Computed values

[r²SCAN] LaAuIn (Imm2): V/N = 25.9 Å³ per atom; vs expt.: LaAuIn (P-62m): volume 24.79 Å³/atom (diffraction)
[r2SCAN+rVV10] Rb2GeOTeSe (C2/m): V/N = 32.2 Å³ per atom
[r²SCAN] WMoSi4 (P4/mmm): V/N = 13.4 Å³ per atom
[r²SCAN] YPt6Ge (P4/mmm): V/N = 16.2 Å³ per atom
[r2SCAN+U] Ba2Cu2SbO6 (C2/m): V/N = 14.7 Å³ per atom
[r²SCAN] TiTc4Al (Cmmm): V/N = 14.3 Å³ per atom
[r²SCAN] Na2CuRhCl6 (R3): V/N = 20.8 Å³ per atom
[r²SCAN] gruzdevite (Cu6Hg3Sb4S12): V/N = 21.8 Å³ per atom
[r²SCAN] CuRuO4 (Pnc2): V/N = 10.0 Å³ per atom
[r2SCAN+rVV10] NaBBr3 (P21/c): V/N = 24.2 Å³ per atom
[r²SCAN] CeIrAl (Pnma): V/N = 19.7 Å³ per atom
[r²SCAN] Pd2Pt2P (Ccc2): V/N = 14.8 Å³ per atom
[r²SCAN] Sc6PTe3Se2 (C2/m): V/N = 22.6 Å³ per atom
[r2SCAN+rVV10] Ba5YS6 (C2/m): V/N = 30.0 Å³ per atom
[r2SCAN+U] Zn3Mn2O7 (Cmc21): V/N = 9.6 Å³ per atom
[r2SCAN+rVV10] C5H10BrN3O (P-1): V/N = 9.7 Å³ per atom; vs expt.: volume 10.03 Å³/atom (295 K, diffraction)
[r²SCAN] Zr2Cu2Sn (Cmmm): V/N = 18.0 Å³ per atom
[r2SCAN+rVV10] Cd3AsI2Cl (Pm): V/N = 32.8 Å³ per atom
[r²SCAN] W3Mn3C (Fd-3m): V/N = 12.8 Å³ per atom
[r²SCAN] Nb2FePtSn2 (I-42d): V/N = 18.9 Å³ per atom
[r²SCAN] BaAg2MgF6 (P21/c): V/N = 15.2 Å³ per atom
[r²SCAN] CsGa7 (R-3m): V/N = 23.0 Å³ per atom; vs expt.: volume 22.97 Å³/atom (diffraction)
[r2SCAN+rVV10] CsCuIrBr6 (C2): V/N = 33.4 Å³ per atom
[r2SCAN+rVV10] Sr3ScP3 (P21/c): V/N = 28.8 Å³ per atom
[r²SCAN] zircon-type ScPO4 (I41/amd): V/N = 10.5 Å³ per atom; vs expt.: volume 10.43 Å³/atom (diffraction)
[r²SCAN] Ta2NiRu (I4/mmm): V/N = 14.9 Å³ per atom
[r2SCAN+rVV10] Ba3Ir (P63/mcm): V/N = 48.9 Å³ per atom
[r²SCAN] Ti4GaAl5 (P4/m): V/N = 15.9 Å³ per atom
[r²SCAN] La3Zn (P4/mmm): V/N = 32.4 Å³ per atom
[r2SCAN+rVV10] Rb3CuCl5 (Ibam): V/N = 29.4 Å³ per atom
[r²SCAN] CdMnPoO6 (P-31c): V/N = 12.5 Å³ per atom
[r²SCAN] Zn2Ga6Sn (C2/m): V/N = 18.6 Å³ per atom